Calculated properties

| compound | symmetry | lab value | method | calculated band gap [eV] |
|---|---|---|---|---|
| Y4Zr3O12 | P-1 | - | r2SCAN0 | 6.99 |
| Mg3WN4 | Pmn21 | - | HSE | 4.88 |
| Ba3Lu4O9 | R32 | Ba3Lu4O9 (R3): band gap = 5.64 eV (powder, diffuse reflectance) | HSE | 4.70 |
| MgGaF5 | P1 | - | r2SCAN0 | 9.58 |
| Ba3P2S8 | P-3m1 | - | HSE | 3.11 |
| Sr2YTaO6 | I4/m | Sr2YTaO6 (P21/c): band gap = 4.7 eV (powder, diffuse reflectance) | HSE | 5.46 |
| NaTlS3 | Cm | - | HSE | 1.93 |
| Ta3NbW | C2/m | - | r²SCAN | 0.00 |
| Mg3Ga2Se6 | R3 | - | r2SCAN+rVV10 | 1.80 |
| Ac2Hg5 | Ibam | - | r²SCAN | 0.00 |
| CsAgZrTe3 | P21/m | - | HSE | 0.68 |
| Ag2CdGeTe4 | I-4 | - | HSE | 0.84 |
| RbNa2Ca2Nb5O16 | P4/mmm | - | HSE | 3.02 |
| Ba4Ga2O7 | P21/c | - | HSE | 4.97 |
| Y2GaN3 | C2/c | - | an optimally tuned hybrid with spin-orbit coupling | 2.66 |
| MgB2O4 | P21/c | - | HSE | 8.13 |